Simulation summary

formula; space group; system; experimental value; method; remark; result
beta-beryllium oxide; -; -; BeO (P63mc): formation enthalpy -611 kJ/mol (from combustion enthalpy of the element); r²SCAN; -; E_form -3.00 eV atom⁻¹
Sn₃Si₂Ge; Imm2; (001)-plane biaxial strain: -0.5%; -; GGA-PBEsol; -; "strain energy per atom 0.437 meV atom⁻¹; average in-plane normal stress (+ tensile, − compressive) -0.510 GPa"
Ba₆HfO₈; Fm3̄m; -; -; DFT-LDA; -; "orientationally averaged electronic relative permittivity εr,∞ 3.966; zero-frequency electronic refractive index (directional average) 1.992; optical birefringence (extraordinary minus ordinary) 0.000"
tantalum dioxide; P3̄m1; -; TaO2 (I41/a): volume 11.31 Å³/atom (diffraction); HSE06+D3(BJ); -; mean atomic volume 12.1 Å³ per atom
perovskite potassium zinc fluoride; Pm3̄m; -; -; HSE; -; calculated direct gap Eg,dir 8.023 eV
ordered NbW₀.₅Mo₀.₅; P4mm; -; -; DFT-LDA; -; mean atomic volume 16.0 Å³ per atom
TeO3; R-3c; -1.5% biaxial strain in the (11-20) plane; -; G0W0+BSE; -; 589 nm refractive index with excitonic contributions included 2.076
Be5Pt; F-43m; +1.12% shear strain between [001] and [110]; -; SevenNet-l3i5 (machine-learned potential); -; "strain energy per atom 0.305 meV atom⁻¹; σ_shear 0.984 GPa"
Ba2CuAu; P63/mmc; -; -; DFT-LDA; -; "average DOS within approximately ±0.4 eV of the Fermi level 0.757 states/eV per atom; alloy formation enthalpy from the P63/mmc parent compounds BaCu and BaAu -45.16 meV atom⁻¹"
Li2Mg2SbBi; P4mm; -; -; GGA-PBEsol; doubtful; CBM effective mass 0.74 m₀
W₂Pt₃; I4/mmm; -; -; r²SCAN; -; bulk elastic modulus 294 GPa
GaPTe₂Se₂; P1; -; -; r²SCAN; -; mean atomic volume 30.5 Å³ per atom
Li2AgBiBr6; R3; +3% biaxial strain in the (0001) plane, other dimensions held; -; PBEsol+D3(BJ); -; calculated direct gap Eg,dir 2.622 eV
ordered SnS₁.₅Te₀.₅; Pm; -; -; r²SCAN+D3(BJ); -; average Sn-site bond length (6 nearest neighbors) 2.667 angstrom
Al₅NP₃As; R3m; keeping the Ga₅NP₃As lattice; -; optB88-vdW; doubtful: the gap is so narrow that the bands may be crossed or inverted; calculated Eg 0.08 eV
zinc orthostannate; Cmmm; -; -; PBE0; -; mean atomic volume 11.7 Å³ per atom